First-principles data

Task: estimate the r2SCAN result for In substituting for Mg in MgAlB4 (P6/mmm) (1 in 4) (remark: doubtful).
Answer: substitutional energy 2.61 eV

Q: What does r2SCAN give for V3Cr (Immm)?
A: The lattice parameter a is 2.929 Å, the b-axis length is 4.166 Å, the lattice parameter c is 8.342 Å, the density ρ is 6.682 g/cm³, the average nearest-neighbor distance ⟨dNN⟩ is 2.492 Å and the shortest interatomic distance is 2.473 Å.

Q: What does HSE06 give for Se substituting for Hg in HgO (P3221) (1 in 12) (remark: doubtful)?
A: The calculated width of the largest electronic gap close to EF is 1.160 eV.
In the lab, undoped HgO (Pnma) shows a band gap of 1.9 eV (powder).

Q: What does r2SCAN give for a Vac_O (q = 0) center in MnS₂O₆F₂ (P3̄) (33-site supercell)?
A: The total magnetization of the cell is 15 μB and the largest single-site spin moment (m_max) is 4.398 μB.

Q: What does SOGGA11 give for a Ni_Ta center in Ta₂Si (I4/mcm) (site fraction 1/16)?
A: The substitutional energy is 0.89 eV.

Q: What does vdW-DF2 give for the (110) surface of Sc₄PS₄ (I4/m) (slab thickness = 17.3 Å)?
A: The WF is 4.13 eV.

Task: estimate the r2SCAN+SOC result for a neutral S vacancy (site 2 of 9) in a sheet of HfSn4S9Se (30-atom cell, from the pure elements) (remark: doubtful: it includes the strain energy of another functional's geometry).
Answer: ΔEf 1.97 eV

Task: estimate the r2SCAN result for a Siᵢ (q = 0) center in Sc₈Si₃Te₄Se (R3̄m) (32-site supercell).
Answer: DOS within ~0.4 eV of EF 0.402 states/eV per atom

Task: estimate the r2SCAN+D3(BJ)-ATM+SOC result for the (111) surface of Mg₈SiSn₃ (Pm3̄m) (slab thickness = 7.7 Å).
Answer: E_surf 0.64 J m-2

Q: What does PBEsol give for the (101̄1) surface of Pt₄Ag (R3̄m) (slab thickness = 9.5 Å)?
A: The E_surf is 1.99 J m-2.

Q: What does GAM give for the (100) surface of Ti₂TaW₂Mo₄ (C2/m) (slab thickness = 6.4 Å)?
A: The DOS within ~0.2 eV of EF is 0.969 states/eV per atom.

Q: What does r2SCAN give for a Vac_Sn (q = 0) center (site 1 of 3) in HfSn₃S₈ (Pm) (24-site supercell) (remark: doubtful)?
A: The total magnetization of the cell is 0.117 μB and the largest single-site spin moment (m_max) is 0.023 μB.

Task: estimate the HISS result for the (100) surface of HfNi₂Si₂ (P4/nmm) (slab thickness = 7.4 Å).
Answer: calculated Eg 0.00 eV

Q: What does PBEsol give for the (110) surface of HfPt₂Au (P4/mmm) (slab thickness = 4.9 Å) (remark: doubtful)?
A: The DOS within ~0.2 eV of EF is 0.372 states/eV per atom.

Q: What does DD-r2SCANH give for HfSn₂SiO₈ (Immm)?
A: The calculated Eg is 4.94 eV.

Q: What does OFR2 give for a Nᵢ (q = 0) center in Y₃Rh₂ (R3̄) (30-atom supercell, referenced to the pure elements) (remark: doubtful: it includes the strain energy of another functional's geometry)?
A: The ΔEf is -2.99 eV.

Task: estimate the PBEsol result for a Pt_Au center in AuCu₂In (I4̄m2) (site fraction 1/9).
Answer: substitutional energy -0.57 eV

Task: estimate the LDA result for the (110) surface of Mg₂PdBi (P4/mmm) (slab thickness = 9.3 Å) (remark: doubtful: it includes the strain energy of another functional's geometry).
Answer: E_surf 0.84 J m-2

Task: estimate the r2SCAN result for a Vac_N (q = 0) center (site 1 of 3) in Ti₇CN₆ (C2/m) (42-atom supercell, referenced to the pure elements).
Answer: ΔEf 3.06 eV

Q: What does r2SCAN give for a Si_Co center in Co₂B (I4/mcm) (25% Si-doped)?
A: The DOS within ~0.4 eV of EF is 0.527 states/eV per atom, the degree of spin polarisation around EF is -29.84 %, the total magnetization of the cell is 1.51 μB and the largest single-site spin moment (m_max) is 0.729 μB.

Task: estimate the PBEsol result for a neutral S vacancy (site 1 of 3) in Pb6S5Se (P-3m1) (36-atom cell).
Answer: calculated energy separation between the highest filled and lowest empty states 0.109 eV

Q: What does revTPSS give for Nb substituting for Si in FeSi2 (P4/mmm) (1 in 16) (remark: doubtful: it includes the strain energy of another functional's geometry)?
A: The substitutional energy is 1.62 eV.

Q: What does HSE03 give for a Sb_W center in monoclinic WP₂ (site fraction 1/12)?
A: The DOS within ~0.4 eV of EF is 0.288 states/eV per atom.

Q: What does LDA give for a Ga_Ge center (next to 4 Ir and 5 Ni) in IrNi₃Ge₂ (Pmc2₁) (site fraction 1/8) (remark: doubtful: it includes the strain energy of another functional's geometry)?
A: The substitutional energy is -0.21 eV.

Q: What does r2SCAN give for Y₄ZnPdAu₂Al₈ (Cm)?
A: The DOS within ~0.4 eV of EF is 0.335 states/eV per atom and the ΔH_mix relative to Y₂PdAuAl₄ (Amm2) and Y₂ZnAuAl₄ (Amm2) is -2.951 meV/atom.

Q: What does r2SCAN give for a Mn_Zn center in β-ZnMoO₄ (site fraction 1/4)?
A: The lattice parameter a is 4.693 Å, the b-axis length is 5.737 Å, the lattice parameter c is 4.889 Å, the average distance from the dopant site to its 6 nearest neighbors is 2.114 Å and the volumetric strain based on volume per atom is 0.675 %.

Task: estimate the PBEsol+SOC result for the (100) surface of EuTiO₃Cl (C2/m) (slab thickness = 9.3 Å).
Answer: E_surf 0.96 J m-2

Q: What does HSE06 give for a Br_S center (site 4 of 8) in WMo₄S₈Se₂ (Cm) (site fraction 1/24)?
A: The calculated width of the largest electronic gap close to EF is 0.600 eV, the calculated energy separation between the highest filled and lowest empty states is 0.600 eV, the total magnetization of the cell is 1 μB and the largest single-site spin moment (m_max) is 0.495 μB.

Q: What does optB88-vdW give for the (010) surface of La₂RhSn₄ (Amm2) (slab thickness = 9.2 Å)?
A: The DOS within ~0.2 eV of EF is 0.539 states/eV per atom.

Q: What does HSE06 give for As substituting for S in SrCuSF (P4/nmm) (1 in 8) (remark: doubtful)?
A: The total magnetization of the cell is 1 μB.

Task: estimate the PBEsol result for the (010) surface of NbCoAs (Pnma) (slab thickness = 3.7 Å).
Answer: DOS within ~0.2 eV of EF 0.664 states/eV per atom

Q: What does PBEsol give for a Sb_Al center in L21 TiCu₂Al (site fraction 1/8)?
A: The lattice parameter a is 5.990 Å, the average distance from the dopant site to its 8 nearest neighbors is 2.702 Å and the volumetric strain based on volume per atom is 1.680 %.